Calculated properties

Calculations on Sc3Al [I4/mmm] with PET-OMat-S (machine-learned potential) yield a cell volume per atom of 22 Å³/atom.

Calculations on In2GaAlP3Sb [Cm] (-1% biaxial strain in the (001) plane) with DFT-PBEsol yield a cell volume per atom of 24 Å³/atom.

With DFT-r2SCAN, we obtain for La2H2Te2SeS [Pm] a transverse acoustic velocity v_T in polycrystalline form of 1.794 km/s and a θ_D^el of 197.6 K.

With DFT-PBEsol, we obtain for K2GeSnBi2 [P3m1] an elastic constant C44 of 12.35 GPa, a ν (Hill average) of 0.267, a polycrystalline longitudinal elastic wave velocity v_l of 2.709 km/s, a transverse acoustic velocity v_T in polycrystalline form of 1.529 km/s and a θ_D^el of 153.9 K.

With DFT-r2SCAN, we obtain for ordered K1.5Na0.5S [P-4m2] a calculated E_g of 2.7 eV.

Calculations on HgBe3STe3 [Amm2] with DFT-HSE06 yield a calculated E_g of 1.6 eV.

With DFT-PBEsol, we obtain for In2Ga3P3S3 [Pmm2] an electron band mass of 0.15 m_e.

With DFT (LDA), we obtain for ScIn2AlN4 [I-4] an electron band mass of 0.34 m_e.

With DFT-HSE06, we obtain for In3YSb2Se6 [Cm] a lowest zone-centre optic mode frequency (negative when imaginary) of 32.67 cm^-1.

With DFT-PBEsol, we obtain for L12 AlPt3 (remark: without LO-TO splitting) a top zone-centre optical mode of 222 cm^-1.

Calculations on YScCO [P6_3mc] with DFT-PBEsol yield a hole effective mass (harmonic mean over directions) of 1.060 m_e, a polycrystalline shear modulus in the Voigt-Reuss-Hill approximation of 65.03 GPa, a VRH Young's modulus of 169.3 GPa, an elastic constant C11 of 231.1 GPa and an elastic constant C12 of 91.45 GPa.

With DFT-PBEsol, we obtain for MgCd2Se3 [P6_3mc] a formation enthalpy of -0.8 eV atom⁻¹.

With MACE-MPA-0 (machine-learned potential), we obtain for SrHfSb [I4/mmm] a formation enthalpy of -0.6 eV atom⁻¹.

With DFT-r2SCAN, we obtain for YAg2Ga2 [I4/mmm] a cell volume per atom of 20 Å³/atom.

Calculations on YNiB2 [Amm2] (on the lattice of YNiC2) with DFT-PBEsol (remark: without LO-TO splitting) yield a top zone-centre optical mode of 1131 cm^-1.

With PET-OMat-S (machine-learned potential), we obtain for LaScZn2 [P4/mmm] (remark: without LO-TO splitting) a top zone-centre optical mode of 180 cm^-1.

With PBEsol+D3(BJ), we obtain for Ge3Ga3Sb3SeS2 [P31m] (remark: doubtful: it relaxed to a cell whose proportions differ from the given one's by over 8%) a calculated E_g of 0.0 eV.

Calculations on Nb2TiSiC4 [P3m1] (+1.6% uniaxial strain along [11-20]) with DFT-r2SCAN yield a unit-cell parameter a of 3.345 Å, a cell length c of 10.62 Å, a mass density of 4.956 g/cm3, a mean nearest-neighbour distance of 1.995 Å, a shortest bond length from Nb to its first coordination sphere of 2.059 Å and a first-shell Nb bond distance (max.) of 2.094 Å.

Calculations on LiTiPtAl [F-43m] with DFT-r2SCAN (remark: doubtful) yield a hole effective mass (harmonic mean over directions) of 1.168 m_e.

Calculations on BaGaSiF [P4/nmm] with DFT-PBEsol (remark: doubtful) yield an average DOS within approximately ±0.2 eV of the Fermi level of 0.113 states/eV per atom.

With AM05, we obtain for PdInSn [P6_3mc] an average DOS within approximately ±0.2 eV of the Fermi level of 0.370 states/eV per atom.

Calculations on Hf2GeN [P6_3/mmc] (+1.2% biaxial strain in the (0001) plane) with LAK (remark: doubtful) yield an elastic strain energy of 2.938 meV/atom.

With SCAN, we obtain for Si7C [Pmm2] (remark: doubtful: it includes the strain energy of another functional's geometry) a formation enthalpy of 0.1 eV atom⁻¹.

With DFT-r2SCAN, we obtain for Sc2PdAg [P4/mmm] an average DOS within approximately ±0.2 eV of the Fermi level of 0.753 states/eV per atom and a Fermi velocity averaged over the Fermi surface of 5.076 10⁵ m/s.

With r2SCAN+rVV10, we obtain for Zr3Se4Te2 [P-3m1] an average DOS within approximately ±0.2 eV of the Fermi level of 0.147 states/eV per atom.

Calculations on FeO2 [P4_2nm] (-0.8% uniaxial strain along [100]) with DFT-PBEsol yield a cell length c of 2.819 Å, a mass density of 5.632 g/cm3, a mean nearest-neighbour distance of 1.828 Å, a shortest bond length from O to its first coordination sphere of 1.828 Å, a first-shell O bond distance (max.) of 1.858 Å and a strain averaged over the two transverse directions of 0.331 %.

Calculations on SrAuSb [P-6m2] (-0.8% uniaxial strain along [11-20]) with MACE-MPA-0 (machine-learned potential) yield a cell volume per atom of 29 Å³/atom. As measured, unstrained SrAuSb (P63/mmc) has a volume of 27.40 Å³/atom (diffraction).

Calculations on CsAgS [P6_3/mmc] with DFT-PBEsol yield a hole effective mass (harmonic mean over directions) of 0.181 m_e, a polycrystalline shear modulus in the Voigt-Reuss-Hill approximation of 19.53 GPa, a VRH Young's modulus of 49.75 GPa, an elastic constant C11 of 80.98 GPa and an elastic constant C12 of 36.92 GPa.

With RPA@r2SCAN, we obtain for Ta2WNi [P4/mmm] a formation enthalpy of -0.1 eV atom⁻¹.

Calculations on Sr4Pd4SbAs3 [Imm2] with DFT-HSE06 yield a calculated E_g of 0.0 eV.

Calculations on Zn4SeSPo2 [I-4] (+3% uniaxial strain along [110], other dimensions held) with DFT-HSE06 yield a calculated E_g of 1.1 eV.

Calculations on Ga3SbN3As [P3m1] with r2SCAN+SOC yield a formation enthalpy of -0.1 eV atom⁻¹.